Relaxed structures from a DFT study of interstitial Cr in ZnTe (F-43m)

They can include metastable forms and reference structures, such as a clean host or a free molecule. Learned potentials proposed many of the starting structures, and made any amorphous part.

A periodic cell (CrTe27Zn27, charge -2, atomic moments summing to 3.3 μB), relaxed in r2SCAN+rVV10:
55
Lattice="9.1221 0 -9.1221 0 9.1221 -9.1221 9.1221 9.1221 0" pbc="T T T"
Te 10.673 10.724 -16.831
Te 13.777 13.689 -16.739
Te 16.761 16.805 -16.724
Zn 9.149 6.138 -15.194
Zn 12.21 9.208 -15.236
Zn 13.166 14.066 -14.122
Te 13.843 10.685 -13.795
Te 10.421 13.932 -13.761
Te 10.696 7.615 -13.692
Te 7.521 10.685 -13.675
Zn 10.717 10.862 -13.717
Te 16.741 13.746 -13.696
Te 13.661 16.731 -13.74
Cr 12.27 12.434 -12.412
Zn 9.162 3.134 -12.169
Zn 12.208 6.133 -12.154
Zn 15.214 9.193 -12.191
Zn 9.23 9.282 -12.16
Zn 6.127 6.253 -12.134
Te 4.572 10.65 -10.671
Te 16.727 10.729 -10.663
Te 10.629 16.747 -10.659
Te 10.676 4.641 -10.63
Te 7.735 7.691 -10.646
Te 13.686 7.699 -10.642
Te 10.764 10.81 -10.643
Te 7.547 13.724 -10.605
Te 13.746 13.822 -10.631
Zn 9.141 0.077 -9.174
Zn 6.163 9.181 -9.165
Zn 6.093 3.169 -9.139
Zn 3.091 6.161 -9.13
Zn 15.195 6.182 -9.103
Zn 12.066 9.169 -9.072
Zn 9.184 12.239 -9.149
Zn 9.261 6.27 -9.029
Te 7.633 4.662 -7.652
Te 7.773 10.609 -7.659
Te 4.614 7.681 -7.642
Te 13.715 10.712 -7.641
Te 10.679 13.76 -7.605
Te 10.896 7.519 -7.461
Zn 9.289 9.064 -6.153
Zn 6.264 12.148 -6.218
Zn 6.045 0.041 -6.081
Zn 3.08 3.093 -6.096
Zn 9.075 3.119 -6.097
Zn 6.135 6.172 -6.11
Te 4.592 4.639 -4.592
Te 7.613 7.705 -4.583
Te 10.669 10.694 -4.569
Zn 12.177 9.124 -3.073
Zn 6.041 3.1 -3.045
Zn 8.996 6.15 -3.002
Zn 3.116 3.117 -0.045

A periodic cell (CrTe27Zn27, charge -1, atomic moments summing to 2.7 μB), relaxed in r2SCAN+rVV10:
55
Lattice="9.1221 0 -9.1221 0 9.1221 -9.1221 9.1221 9.1221 0" pbc="T T T"
Te 10.667 10.748 -16.749
Te 13.795 13.696 -16.716
Te 16.772 16.799 -16.718
Zn 9.169 6.176 -15.178
Zn 13.104 14.063 -14.14
Te 13.869 10.672 -13.793
Zn 10.631 10.861 -13.771
Te 10.373 13.93 -13.763
Te 10.719 7.71 -13.68
Te 7.606 10.678 -13.686
Te 16.775 13.753 -13.688
Te 13.661 16.728 -13.734
Cr 12.181 12.34 -12.502
Zn 9.186 3.131 -12.167
Zn 6.105 6.206 -12.153
Zn 15.249 9.185 -12.175
Zn 12.24 6.17 -12.134
Zn 9.182 9.226 -12.037
Te 4.589 10.668 -10.666
Te 16.751 10.735 -10.657
Te 13.663 13.757 -10.713
Te 10.697 4.646 -10.634
Te 7.683 7.641 -10.63
Te 13.718 7.709 -10.623
Te 10.765 10.784 -10.636
Te 7.58 13.74 -10.586
Te 10.628 16.786 -10.649
Zn 3.05 6.121 -9.171
Zn 6.16 9.195 -9.158
Zn 15.145 12.248 -9.195
Zn 9.135 0.091 -9.134
Zn 15.207 6.177 -9.093
Zn 9.194 12.24 -9.135
Zn 9.279 6.268 -9.039
Zn 12.092 9.149 -9.049
Te 7.547 4.689 -7.744
Te 4.608 7.635 -7.7
Te 7.78 10.603 -7.657
Te 13.716 10.702 -7.61
Te 10.683 13.762 -7.578
Te 10.893 7.506 -7.456
Zn 8.984 3.245 -6.18
Zn 9.302 9.068 -6.151
Zn 3.197 9.18 -6.161
Zn 6.293 12.159 -6.212
Zn 6.071 0.019 -6.08
Zn 3.087 3.098 -6.075
Zn 6.117 6.177 -6.11
Te 4.607 4.639 -4.572
Te 7.611 7.706 -4.602
Te 10.68 10.692 -4.566
Zn 3.07 0.02 -3.067
Zn 6.102 3.122 -3.023
Zn 8.988 6.195 -2.985
Zn 3.137 3.144 -0.014

A periodic cell (CrTe27Zn27, charge -1, atomic moments summing to 3.8 μB), relaxed in r2SCAN+rVV10:
55
Lattice="9.1221 0 -9.1221 0 9.1221 -9.1221 9.1221 9.1221 0" pbc="T T T"
Te 10.746 10.695 -16.82
Te 13.729 13.75 -16.735
Te 16.779 16.8 -16.712
Zn 9.237 12.194 -15.147
Te 13.845 10.65 -13.759
Te 10.703 7.598 -13.685
Zn 10.751 10.705 -13.651
Te 16.763 13.74 -13.691
Te 10.694 13.834 -13.68
Te 13.736 16.767 -13.682
Te 7.568 10.699 -13.635
Zn 9.157 3.105 -12.164
Cr 12.248 12.171 -12.16
Zn 6.118 6.132 -12.141
Zn 9.161 9.173 -12.123
Te 4.6 10.682 -10.655
Te 10.676 4.627 -10.649
Te 7.638 7.632 -10.635
Te 13.729 7.67 -10.648
Te 16.767 10.697 -10.64
Te 7.641 13.746 -10.64
Te 13.774 13.749 -10.611
Te 10.697 16.761 -10.636
Te 10.641 10.668 -10.542
Zn 6.149 3.135 -9.109
Zn 3.124 6.122 -9.139
Zn 9.152 6.136 -9.101
Zn 15.255 6.166 -9.117
Zn 6.135 9.176 -9.134
Zn 12.199 9.18 -9.104
Zn 9.148 12.227 -9.099
Te 7.697 4.572 -7.567
Te 4.645 7.62 -7.628
Te 10.687 7.647 -7.605
Te 7.654 10.684 -7.609
Te 13.737 10.702 -7.612
Te 10.694 13.74 -7.611
Zn 6.105 0.071 -6.065
Zn 3.092 3.103 -6.089
Zn 0.047 6.124 -6.086
Zn 6.167 6.126 -6.096
Zn 12.199 6.163 -6.084
Zn 3.144 9.155 -6.123
Zn 9.174 9.176 -6.085
Zn 6.159 12.226 -6.121
Te 4.613 4.621 -4.572
Te 7.66 7.646 -4.568
Te 10.687 10.698 -4.563
Zn 6.153 9.177 -3.06
Zn 3.08 0.044 -3.048
Zn 6.087 3.114 -3.018
Zn 3.103 6.124 -3.032
Zn 9.167 6.156 -3.045
Zn 3.112 3.122 -0.055
Zn 0.064 0.064 -0.023

A periodic cell (CrTe64Zn64, charge +2, atomic moments summing to 3.4 μB), relaxed in r2SCAN+rVV10:
129
Lattice="-12.1628 0 12.1628 0 12.1628 12.1628 -12.1628 12.1628 0" pbc="T T T"
Zn -0.016 0.026 0.018
Zn -3.025 3.027 0.017
Zn -9.162 9.163 0.008
Zn -3.027 0.024 3.025
Zn -0.016 3.027 3.025
Zn -6.065 3.068 3.029
Zn -9.119 6.096 3.049
Zn -3.031 6.077 3.044
Zn -12.168 9.135 3.042
Zn -6.083 9.119 3.048
Zn -9.138 12.147 3.03
Te -4.559 4.574 4.563
Te -7.6 7.604 4.561
Te -10.645 10.632 4.562
Te -13.684 13.685 4.564
Zn -6.043 0.093 6.046
Zn -9.165 15.128 6.046
Zn -9.123 3.078 6.08
Zn -3.021 3.074 6.068
Zn -12.162 6.098 6.088
Zn -6.08 6.095 6.082
Zn -9.122 9.12 6.081
Zn -3.042 9.119 6.086
Zn -12.182 12.143 6.067
Zn -6.081 12.141 6.083
Te -7.6 4.574 7.601
Te -10.644 7.603 7.604
Te -4.558 7.605 7.602
Te -13.705 10.621 7.604
Te -7.601 10.634 7.601
Te -10.66 13.648 7.605
Te -16.707 13.724 7.606
Te -13.659 16.754 7.601
Zn -12.183 3.074 9.135
Zn -6.079 3.078 9.121
Zn -9.123 6.089 9.122
Zn -3.043 6.096 9.117
Zn -12.161 9.118 9.117
Zn -6.081 9.121 9.121
Zn -9.123 12.139 9.12
Zn -3.023 12.144 9.137
Zn -15.185 12.198 9.096
Zn -12.189 15.178 9.094
Zn -9.161 0.091 9.16
Zn -18.195 9.298 9.197
Zn -6.043 15.128 9.162
Zn -9.177 18.072 9.208
Te -10.645 4.573 10.643
Te -13.7 7.604 10.631
Te -7.603 7.603 10.642
Te -10.647 10.632 10.643
Te -4.558 10.632 10.642
Te -16.718 16.741 10.645
Te -13.665 19.767 10.632
Te -16.679 10.703 10.692
Te -7.605 13.65 10.656
Te -19.759 13.722 10.655
Te -13.685 13.684 10.651
Te -10.689 16.656 10.695
Zn -9.136 3.072 12.178
Zn -18.207 6.063 12.164
Zn -12.173 6.082 12.157
Zn -6.084 6.097 12.155
Zn -15.185 9.11 12.185
Zn -9.122 9.118 12.155
Zn -3.033 9.135 12.159
Zn -6.064 12.147 12.174
Zn -18.271 12.202 12.184
Zn -12.156 12.163 12.154
Zn -15.21 15.216 12.158
Zn -9.091 15.177 12.191
Zn -12.178 18.263 12.184
Te -13.682 4.561 13.683
Te -16.723 7.6 13.684
Te -10.644 7.601 13.684
Te -19.759 10.627 13.672
Te -7.606 10.626 13.694
Te -13.683 10.653 13.682
Te -22.8 13.686 13.683
Te -16.714 13.684 13.683
Te -10.652 13.686 13.685
Te -4.565 13.686 13.684
Te -19.76 16.748 13.698
Te -13.683 16.721 13.684
Te -7.602 16.746 13.674
Te -16.726 19.77 13.686
Te -10.638 19.769 13.681
Te -13.683 22.808 13.684
Zn -9.162 6.062 15.204
Zn -12.182 9.111 15.181
Zn -6.045 9.16 15.198
Zn -15.21 12.162 15.211
Zn -9.094 12.2 15.18
Zn -18.274 15.175 15.178
Zn -12.159 15.217 15.211
Zn -15.188 18.264 15.184
Te -13.668 7.603 16.733
Te -16.72 10.633 16.724
Te -10.688 10.706 16.674
Te -19.762 13.652 16.714
Te -13.682 13.685 16.717
Te -7.607 13.721 16.712
Te -22.804 16.696 16.72
Te -16.676 16.656 16.674
Te -10.649 16.742 16.724
Te -13.699 19.769 16.735
Te -16.731 22.842 16.719
Te -19.762 19.765 16.778
Zn -9.172 9.305 18.168
Zn -18.192 18.069 18.159
Zn -24.3 18.231 18.21
Zn -15.219 21.328 18.202
Zn -12.181 12.201 18.271
Zn -15.181 15.177 18.274
Te -13.659 10.621 19.763
Te -16.709 13.649 19.765
Te -10.657 13.725 19.762
Te -19.765 16.633 19.767
Te -13.707 16.753 19.765
Te -22.709 19.764 19.772
Cr -19.766 19.754 19.764
Te -16.819 19.763 19.755
Te -19.764 22.901 19.765
Zn -15.231 18.228 21.32
Zn -24.308 21.323 21.325
Te -13.682 13.686 22.802
Te -16.726 16.695 22.813
Te -19.769 19.764 22.754
Te -22.801 22.842 22.812

A periodic cell (CrTe64Zn64, atomic moments summing to 3.2 μB), relaxed in r2SCAN+rVV10:
129
Lattice="-12.1628 0 12.1628 0 12.1628 12.1628 -12.1628 12.1628 0" pbc="T T T"
Zn -6.085 3.042 3.041
Zn -0.008 3.035 3.039
Zn -3.082 6.067 3.001
Zn -12.164 9.121 3.041
Zn -6.093 9.109 3.023
Zn -9.137 12.113 2.994
Te -4.564 4.556 4.565
Te -7.604 7.596 4.563
Te -10.647 10.639 4.565
Te -13.685 13.682 4.56
Zn -6.08 0.006 6.081
Zn -9.124 3.041 6.083
Zn -3.043 3.034 6.073
Zn -12.164 6.081 6.081
Zn -6.082 6.085 6.086
Zn -15.204 9.121 6.082
Zn -9.122 9.12 6.081
Zn -3.051 9.129 6.082
Zn -6.062 12.138 6.084
Zn -12.173 12.162 6.074
Te -7.601 4.56 7.604
Te -10.642 7.6 7.603
Te -4.559 7.598 7.609
Te -13.682 10.639 7.599
Te -7.603 10.639 7.608
Te -16.723 13.685 7.601
Te -10.638 13.684 7.61
Te -13.678 16.727 7.611
Zn -10.679 16.664 7.586
Cr -9.235 18.116 9.02
Zn -12.162 3.041 9.121
Zn -6.085 3.044 9.126
Zn -9.121 6.082 9.123
Zn -12.164 9.12 9.124
Zn -6.077 9.125 9.131
Zn -15.256 12.11 9.11
Zn -3.036 12.156 9.126
Zn -9.093 12.164 9.155
Zn -15.202 18.274 9.156
Zn -12.242 15.138 9.278
Te -10.641 4.561 10.644
Te -13.683 7.597 10.641
Te -7.6 7.599 10.646
Te -16.759 10.601 10.633
Te -10.639 10.639 10.643
Te -4.557 10.642 10.65
Te -19.765 13.681 10.643
Te -16.722 16.724 10.645
Te -13.764 13.596 10.685
Te -7.589 13.691 10.656
Te -13.666 19.769 10.656
Te -10.705 16.656 10.775
Zn -9.12 21.237 12.117
Zn -12.164 0.005 12.164
Zn -15.203 3.042 12.16
Zn -9.12 3.044 12.16
Zn -12.159 6.086 12.164
Zn -15.223 9.108 12.154
Zn -9.114 9.125 12.169
Zn -18.259 12.138 12.153
Zn -12.163 12.136 12.186
Zn -6.074 12.165 12.171
Zn -15.228 15.197 12.184
Zn -9.124 15.164 12.215
Zn -12.196 18.238 12.22
Zn -18.238 18.251 12.17
Zn -15.199 21.286 12.164
Te -13.68 4.556 13.681
Te -16.751 7.586 13.659
Te -10.637 7.599 13.687
Te -19.779 10.603 13.653
Te -13.701 10.621 13.681
Te -7.596 10.642 13.688
Te -22.806 13.686 13.684
Te -16.738 13.654 13.677
Te -10.655 13.651 13.71
Te -4.556 13.685 13.688
Te -19.763 16.724 13.686
Te -13.71 16.705 13.706
Te -7.601 16.721 13.688
Te -16.72 19.768 13.688
Te -10.643 19.764 13.69
Te -13.681 22.807 13.686
Zn -12.163 9.129 15.195
Zn -15.208 12.154 15.203
Zn -9.119 12.156 15.209
Zn -3.043 12.161 15.201
Zn -18.232 15.197 15.188
Zn -12.168 15.197 15.21
Zn -15.206 18.244 15.206
Zn -9.127 18.24 15.202
Zn -21.252 18.274 15.205
Zn -18.242 21.287 15.207
Te -13.746 7.616 16.663
Te -16.73 10.621 16.709
Te -10.653 10.652 16.706
Te -19.731 13.599 16.654
Te -13.685 13.67 16.722
Te -7.603 13.681 16.725
Te -22.795 16.726 16.728
Te -16.704 16.703 16.701
Te -10.646 16.719 16.727
Te -19.749 19.768 16.741
Te -13.685 19.762 16.724
Te -16.721 22.807 16.727
Zn -12.195 6.227 18.203
Zn -9.115 9.17 18.217
Zn -12.164 12.162 18.243
Zn -21.137 15.147 18.177
Zn -15.197 15.197 18.24
Zn -18.189 18.237 18.214
Te -19.636 16.663 19.708
Te -22.841 19.89 19.724
Te -13.702 10.652 19.754
Te -16.699 13.652 19.753
Te -10.644 13.682 19.764
Te -13.681 16.719 19.762
Te -16.718 19.764 19.765
Te -19.758 22.811 19.766
Zn -12.188 9.169 21.287
Zn -9.125 12.164 21.282
Zn -18.194 15.167 21.282
Zn -15.205 18.241 21.281
Zn -18.292 21.235 21.289
Te -19.824 19.698 22.749
Te -13.682 13.681 22.805
Te -16.72 16.721 22.807
Te -22.804 22.811 22.811
Zn -18.286 18.249 24.285

A periodic cell (CrTe64Zn64, charge -1, atomic moments summing to 3.8 μB), relaxed in r2SCAN+rVV10:
129
Lattice="-12.1628 0 12.1628 0 12.1628 12.1628 -12.1628 12.1628 0" pbc="T T T"
Zn -3.037 0.01 3.045
Te -4.567 4.563 4.553
Te -7.604 7.599 4.561
Te -10.643 10.634 4.552
Te -13.678 13.695 4.567
Zn -3.079 3.035 6.085
Zn -6.079 6.085 6.081
Zn -9.122 9.125 6.078
Zn -12.17 12.136 6.074
Zn -12.104 18.215 6.138
Te -7.604 4.56 7.601
Te -10.643 7.6 7.602
Te -4.567 7.61 7.601
Te -13.691 10.636 7.601
Te -7.595 10.634 7.6
Te -10.637 13.611 7.6
Te -16.736 13.666 7.606
Te -13.788 16.717 7.63
Zn -10.576 16.754 7.652
Zn -6.085 3.038 9.123
Zn -9.122 6.082 9.123
Zn -18.246 9.12 9.146
Zn -12.166 9.126 9.122
Zn -6.079 9.127 9.12
Zn -9.109 12.139 9.133
Zn -15.21 12.155 9.129
Zn -3.039 12.159 9.118
Zn -12.179 15.204 9.149
Zn -3.09 6.093 9.151
Cr -9.09 18.235 9.155
Te -10.644 4.56 10.641
Te -13.684 7.599 10.639
Te -7.601 7.602 10.644
Te -16.716 10.641 10.647
Te -10.644 10.637 10.649
Te -4.561 10.645 10.645
Te -19.766 13.677 10.641
Te -7.604 13.692 10.639
Te -13.681 19.762 10.642
Te -13.699 13.659 10.654
Te -16.739 16.714 10.66
Te -10.685 16.69 10.755
Zn -9.122 3.038 12.16
Zn -18.23 6.106 12.175
Zn -12.165 6.086 12.164
Zn -21.26 9.119 12.158
Zn -15.205 9.121 12.167
Zn -9.125 9.128 12.165
Zn -3.036 9.12 12.155
Zn -18.243 12.152 12.162
Zn -12.168 12.157 12.175
Zn -6.092 12.177 12.153
Zn -15.206 15.194 12.169
Zn -9.138 15.188 12.192
Zn -18.24 18.244 12.167
Zn -12.188 18.238 12.197
Te -13.691 4.562 13.677
Te -16.7 7.597 13.705
Te -10.643 7.609 13.677
Te -19.758 10.64 13.688
Te -13.678 10.628 13.693
Te -7.6 10.645 13.684
Te -22.8 13.661 13.668
Te -16.722 13.669 13.683
Te -10.649 13.661 13.705
Te -4.563 13.685 13.683
Te -19.747 16.714 13.667
Te -13.704 16.715 13.701
Te -7.6 16.725 13.678
Te -16.723 19.768 13.684
Te -10.641 19.766 13.679
Te -13.683 22.805 13.684
Zn -12.159 3.031 15.162
Zn -15.184 6.091 15.222
Zn -9.092 6.094 15.154
Zn -18.239 9.12 15.2
Zn -12.168 9.109 15.223
Zn -6.09 9.12 15.209
Zn -21.278 12.15 15.192
Zn -15.202 12.156 15.204
Zn -9.126 12.16 15.206
Zn -18.234 15.196 15.197
Zn -12.167 15.203 15.203
Zn -6.09 15.214 15.196
Zn -15.206 18.243 15.199
Zn -9.124 18.246 15.191
Zn -12.156 21.279 15.194
Te -22.775 16.712 16.615
Te -13.656 7.569 16.749
Te -16.711 10.624 16.726
Te -10.646 10.654 16.711
Te -19.744 13.65 16.699
Te -13.681 13.677 16.724
Te -7.599 13.681 16.723
Te -16.704 16.715 16.703
Te -10.641 16.725 16.723
Te -19.765 19.764 16.726
Te -13.685 19.765 16.722
Te -16.724 22.806 16.724
Zn -15.181 9.107 18.239
Zn -9.129 9.155 18.234
Zn -18.228 12.152 18.24
Zn -12.164 12.158 18.244
Zn -21.247 15.193 18.213
Zn -15.203 15.202 18.24
Zn -9.125 15.202 18.242
Zn -18.21 18.238 18.216
Zn -12.167 18.245 18.241
Zn -15.213 21.28 18.251
Zn -18.254 24.317 18.252
Te -19.653 16.688 19.715
Te -13.695 10.653 19.762
Te -16.702 13.661 19.756
Te -10.641 13.681 19.766
Te -13.684 16.725 19.766
Te -16.727 19.766 19.764
Te -22.805 19.88 19.763
Te -19.758 22.801 19.77
Zn -12.174 9.152 21.279
Zn -18.217 15.188 21.267
Zn -12.165 15.202 21.282
Zn -15.218 18.246 21.283
Zn -21.288 24.314 21.284
Te -13.684 13.681 22.807
Te -16.729 16.723 22.806
Te -22.801 22.8 22.811
Te -19.711 19.801 22.856
Zn -15.211 15.212 24.317
Zn -24.32 24.314 24.315

A periodic cell (CrTe64Zn64, charge +1, atomic moments summing to 4 μB), relaxed in r2SCAN+rVV10:
129
Lattice="-12.1628 0 12.1628 0 12.1628 12.1628 -12.1628 12.1628 0" pbc="T T T"
Zn -0.01 0.006 0.008
Zn -3.033 3.03 0.008
Zn -6.06 6.057 0.017
Zn -9.142 9.139 0.014
Zn -3.034 0.007 3.032
Zn -6.072 3.041 3.04
Zn -0.01 3.03 3.032
Zn -9.121 6.084 3.045
Zn -3.042 6.07 3.041
Zn -12.162 9.128 3.039
Zn -6.086 9.119 3.045
Zn -9.131 12.159 3.04
Te -4.563 4.56 4.563
Te -7.602 7.598 4.562
Te -10.641 10.636 4.561
Te -13.684 13.678 4.561
Zn -6.059 0.019 6.057
Zn -9.121 3.047 6.084
Zn -3.042 3.041 6.071
Zn -12.158 6.083 6.083
Zn -6.083 6.082 6.082
Zn -0.019 6.056 6.057
Zn -15.189 9.141 6.059
Zn -9.123 9.12 6.08
Zn -3.047 9.119 6.085
Zn -12.163 12.158 6.071
Zn -6.085 12.153 6.083
Zn -9.144 15.182 6.059
Te -7.602 4.559 7.601
Te -10.642 7.599 7.602
Te -4.562 7.598 7.601
Te -13.68 10.637 7.598
Te -7.602 10.636 7.602
Te -16.725 13.685 7.6
Te -10.643 13.675 7.599
Te -13.689 16.721 7.599
Zn -9.146 0.017 9.143
Zn -12.162 3.04 9.13
Zn -6.086 3.046 9.12
Zn -15.188 6.056 9.146
Zn -9.122 6.08 9.12
Zn -3.047 6.085 9.119
Zn -12.16 9.118 9.119
Zn -6.081 9.12 9.121
Zn -0.016 9.14 9.141
Zn -15.185 12.181 9.102
Zn -9.12 12.157 9.118
Zn -3.042 12.159 9.129
Zn -12.178 15.189 9.103
Zn -6.059 15.183 9.142
Zn -18.167 9.201 9.197
Zn -9.194 18.174 9.189
Te -10.64 4.559 10.64
Te -13.679 7.595 10.642
Te -7.602 7.599 10.641
Te -10.64 10.636 10.639
Te -4.561 10.636 10.64
Te -19.767 13.683 10.641
Te -13.683 13.682 10.647
Te -7.6 13.675 10.642
Te -16.727 16.724 10.639
Te -13.686 19.764 10.64
Te -16.683 10.677 10.681
Te -10.676 16.687 10.675
Zn -9.131 3.04 12.16
Zn -12.162 6.07 12.16
Zn -6.085 6.083 12.155
Zn -15.187 9.101 12.181
Zn -9.12 9.118 12.158
Zn -3.041 9.128 12.16
Zn -18.263 12.178 12.179
Zn -12.157 12.158 12.155
Zn -6.073 12.159 12.16
Zn -15.209 15.209 12.159
Zn -9.104 15.189 12.176
Zn -12.179 18.261 12.177
Te -13.683 4.556 13.682
Te -16.725 7.595 13.688
Te -10.643 7.596 13.678
Te -19.767 10.637 13.686
Te -13.684 10.646 13.683
Te -7.599 10.638 13.679
Te -22.806 13.679 13.682
Te -16.72 13.681 13.683
Te -10.648 13.683 13.682
Te -4.561 13.679 13.683
Te -19.767 16.721 13.678
Te -13.684 16.719 13.683
Te -7.6 16.721 13.688
Te -16.725 19.763 13.678
Te -10.641 19.763 13.686
Te -13.683 22.801 13.683
Zn -9.148 6.056 15.185
Zn -12.182 9.102 15.185
Zn -6.059 9.142 15.185
Zn -15.21 12.16 15.209
Zn -9.104 12.181 15.183
Zn -18.264 15.187 15.188
Zn -12.161 15.209 15.207
Zn -15.19 18.262 15.188
Te -13.688 7.596 16.724
Te -16.726 10.635 16.726
Te -10.681 10.678 16.682
Te -19.766 13.674 16.724
Te -13.684 13.682 16.72
Te -7.6 13.685 16.724
Te -22.811 16.713 16.719
Te -16.69 16.684 16.689
Te -10.64 16.724 16.726
Te -19.768 19.76 16.707
Te -13.679 19.763 16.725
Te -16.719 22.807 16.719
Zn -9.199 9.201 18.166
Zn -18.176 18.168 18.17
Zn -12.181 12.179 18.26
Zn -15.19 15.188 18.263
Te -13.686 10.638 19.767
Te -16.725 13.674 19.766
Te -10.642 13.684 19.766
Te -19.765 16.703 19.765
Te -13.679 16.721 19.767
Te -22.82 19.76 19.758
Cr -19.761 19.783 19.758
Te -16.71 19.758 19.767
Te -19.764 22.818 19.763
Te -13.683 13.679 22.805
Te -16.719 16.714 22.811
Te -19.76 19.759 22.817
Te -22.81 22.806 22.81

A periodic cell (CrTe27Zn27, charge +2, atomic moments summing to 3.3 μB), relaxed in r2SCAN+rVV10:
55
Lattice="9.1221 0 -9.1221 0 9.1221 -9.1221 9.1221 9.1221 0" pbc="T T T"
Zn 15.217 15.194 -18.213
Zn 18.24 18.213 -18.211
Te 10.641 10.624 -16.731
Te 13.671 13.668 -16.72
Te 16.717 16.702 -16.708
Zn 6.097 9.094 -15.183
Zn 12.127 9.093 -15.207
Zn 9.108 12.075 -15.195
Zn 15.204 12.185 -15.192
Zn 12.217 15.214 -15.194
Zn 18.235 15.192 -15.198
Te 10.623 7.58 -13.686
Te 7.576 10.623 -13.661
Te 13.647 10.636 -13.714
Te 16.715 13.674 -13.678
Te 13.677 16.719 -13.66
Te 10.659 13.615 -13.638
Zn 9.107 3.064 -12.16
Zn 6.088 6.079 -12.169
Zn 9.103 9.095 -12.182
Zn 3.046 9.128 -12.141
Zn 12.226 12.085 -12.062
Zn 9.101 15.226 -12.087
Zn 15.051 9.273 -12.021
Te 10.639 4.546 -10.636
Te 13.662 7.548 -10.631
Te 7.578 7.599 -10.641
Te 4.556 10.642 -10.639
Te 10.581 10.63 -10.644
Te 16.745 10.632 -10.617
Te 7.585 13.67 -10.638
Te 13.663 13.704 -10.636
Te 10.645 16.724 -10.636
Zn 9.117 6.092 -9.185
Zn 12.265 9.264 -9.23
Zn 15.088 12.08 -9.2
Zn 3.009 6.087 -9.094
Zn 6.062 9.129 -9.126
Zn 3.038 12.159 -9.119
Zn 9.104 12.19 -9.098
Te 7.549 4.484 -7.638
Te 4.55 7.6 -7.608
Te 10.671 7.644 -7.634
Te 7.572 10.645 -7.61
Te 10.63 13.671 -7.593
Te 13.678 10.628 -7.547
Zn 3.015 3.066 -6.064
Zn 6.017 6.104 -6.068
Cr 9.085 6.12 -6.072
Zn 9.116 9.249 -6.069
Te 4.556 4.55 -4.556
Te 7.543 7.663 -4.502
Te 10.65 10.648 -4.526
Zn 3.009 6.072 -3.063
Zn 6.067 3.044 -3.031

A periodic cell (CrTe27Zn27, charge +1, atomic moments summing to 4 μB), relaxed in r2SCAN+rVV10:
55
Lattice="9.1221 0 -9.1221 0 9.1221 -9.1221 9.1221 9.1221 0" pbc="T T T"
Te 10.632 10.639 -16.743
Te 13.686 13.685 -16.728
Te 16.72 16.72 -16.726
Te 10.642 7.581 -13.686
Te 7.583 10.64 -13.692
Cr 10.651 10.631 -13.676
Te 13.704 10.641 -13.673
Te 10.643 13.705 -13.682
Te 16.722 13.679 -13.679
Te 13.678 16.725 -13.681
Zn 15.202 15.211 -12.192
Zn 9.051 9.06 -12.091
Zn 12.232 12.244 -12.095
Te 10.638 4.557 -10.642
Te 7.577 7.571 -10.618
Te 13.684 7.598 -10.641
Te 4.561 10.637 -10.642
Te 10.651 10.642 -10.625
Te 16.726 10.645 -10.646
Te 7.599 13.685 -10.641
Te 13.716 13.71 -10.61
Te 10.647 16.724 -10.647
Zn 9.15 6.085 -9.117
Zn 15.204 6.088 -9.122
Zn 12.183 9.107 -9.105
Zn 6.08 9.151 -9.12
Zn 15.205 12.139 -9.12
Zn 9.102 12.187 -9.108
Zn 12.135 15.209 -9.123
Te 7.572 4.584 -7.631
Te 4.584 7.569 -7.626
Te 10.638 7.602 -7.599
Te 7.6 10.636 -7.603
Te 13.679 10.643 -7.599
Te 10.646 13.678 -7.602
Zn 3.113 9.062 -6.151
Zn 3.038 3.042 -6.078
Zn 9.06 3.117 -6.143
Zn 6.085 6.086 -6.052
Zn 12.184 6.104 -6.102
Zn 9.125 9.133 -6.08
Zn 15.187 9.107 -6.101
Zn 6.096 12.187 -6.102
Zn 9.1 15.189 -6.103
Te 4.56 4.557 -4.566
Te 7.605 7.602 -4.567
Te 10.643 10.64 -4.563
Zn 3.039 0.012 -3.041
Zn 0.005 3.042 -3.044
Zn 6.068 3.065 -3.021
Zn 3.063 6.068 -3.018
Zn 9.102 6.105 -3.02
Zn 6.101 9.105 -3.019
Zn 3.061 3.065 -0.012
Zn 9.102 9.106 -0.017

A periodic cell (CrTe27Zn27, charge +2, net moment 4 μB), relaxed in HSE06 with forces of up to 0.11 eV/Å left:
55
Lattice="9.1221 0 -9.1221 0 9.1221 -9.1221 9.1221 9.1221 0" pbc="T T T"
Te 10.653 10.608 -16.722
Te 16.709 16.746 -16.723
Te 13.689 13.674 -16.636
Zn 9.175 12.157 -15.231
Zn 18.21 15.225 -15.243
Te 10.619 7.548 -13.686
Te 13.681 10.552 -13.686
Te 7.631 10.688 -13.683
Te 10.775 13.673 -13.671
Cr 13.683 13.67 -13.684
Te 16.59 13.672 -13.698
Te 13.685 16.811 -13.682
Zn 9.123 9.122 -12.218
Zn 6.136 6.281 -12.082
Zn 12.105 11.971 -12.071
Zn 18.195 12.156 -12.134
Zn 9.157 15.227 -12.123
Te 10.631 4.539 -10.65
Te 13.677 13.674 -10.731
Te 13.678 7.552 -10.635
Te 7.659 7.66 -10.581
Te 10.589 10.568 -10.589
Te 16.711 10.609 -10.647
Te 4.565 10.684 -10.629
Te 7.613 13.687 -10.648
Te 10.656 16.747 -10.644
Zn 9.121 0.002 -9.122
Zn 6.117 3.034 -9.141
Zn 12.129 3.035 -9.1
Zn 9.124 6.032 -9.121
Zn 6.022 9.124 -9.122
Zn 12.222 9.123 -9.121
Zn 9.123 12.2 -9.123
Zn 6.119 15.223 -9.114
Zn 12.127 15.223 -9.13
Te 10.587 7.657 -7.663
Te 7.655 10.568 -7.658
Te 7.613 4.54 -7.595
Te 4.566 7.551 -7.611
Te 13.679 10.683 -7.616
Te 10.63 13.687 -7.599
Zn 12.112 6.283 -6.159
Zn 6.143 11.97 -6.172
Zn 6.123 0.091 -6.114
Zn 3.039 3.068 -6.076
Zn 6.086 6.057 -6.075
Zn 3.004 9.047 -6.113
Zn 9.125 9.12 -6.027
Te 4.561 4.555 -4.562
Te 7.624 7.549 -4.56
Te 10.614 10.687 -4.563
Zn 3.001 0.091 -3.006
Zn 6.085 3.068 -3.046
Zn 3.038 6.057 -3.046
Zn 6.117 9.049 -3.011
